Computed values

TaBiCa2O6 (space group I4/m, No. 87) by LDA -> volume per atom 14 A^3/atom
ZnCu2Ni (space group P4/mmm, No. 123), uniaxial strain ε = -3% along [001] by GGA-PBEsol -> volume per atom 11 A^3/atom; vs measured: unstrained ZnCu2Ni (P4/mmm): volume 12.01 Å³/atom (diffraction)
SnTiBa2O6 (space group P4mm, No. 99), -1% biaxial strain parallel to (001) by GGA-PBE -> volume per atom 14 A^3/atom
SnSi2 (space group P3m1, No. 156) by GFN1-xTB (tight binding) -> volume per atom 25 A^3/atom
MgSiO3 ilmenite, under an applied pressure of 2.5 GPa by r²SCAN -> volume per atom 9 A^3/atom; vs measured: MgSiO3 (R-3) at ambient pressure: volume 8.75 Å³/atom (diffraction)
wurtzite AlAs (space group P63mc) by r²SCAN -> volume per atom 23 A^3/atom; vs measured: AlAs (F-43m): volume 22.67 Å³/atom (diffraction)
Ti8CN3 (space group P2/m), +1.5% uniaxial strain along [010] by GFN1-xTB (tight binding) (remark: doubtful: it relaxed to a cell whose proportions differ from the given one's by over 8%) -> volume per atom 12 A^3/atom
ordered Sn0.5Ge0.5 (space group Pmma, No. 51) by r²SCAN -> volume per atom 29 A^3/atom
ordered MgSe0.75S0.25 (space group Pm-3m, No. 221) by GGA-PBE -> volume per atom 20 A^3/atom
Ta2PbO6 (space group R3, No. 146) by MACE-MPA-0 (machine-learned potential) -> volume per atom 14 A^3/atom
ordered WSe1.25Te0.75 (space group P3m1, No. 156) by PET-OMat-S+D3(BJ) (machine-learned potential) -> volume per atom 22 A^3/atom
BaTi3O6 (space group P4/mmm), at 3 GPa by GGA-PBE -> volume per atom 12 A^3/atom
wurtzite SiC, under an applied pressure of 10 GPa by GGA-PBE -> volume per atom 10 A^3/atom; vs measured: SiC (P63mc) at ambient pressure: volume 10.34 Å³/atom (diffraction)
paraelectric TaLiO3 by MACE-MPA-0+D3(BJ) (machine-learned potential) -> volume per atom 11 A^3/atom; vs measured: TaLiO3 (R3c): volume 10.56 Å³/atom (diffraction)
Cr3Si-type Ta3Si, uniaxial strain ε = -1.5% along [110] by GGA-PBE -> volume per atom 17 A^3/atom
C15 ZrV2 (space group Fd-3m), +1.2% biaxial strain in the (001) plane by r²SCAN -> volume per atom 16 A^3/atom; vs measured: unstrained ZrV2 (Fd-3m): volume 17.01 Å³/atom (diffraction)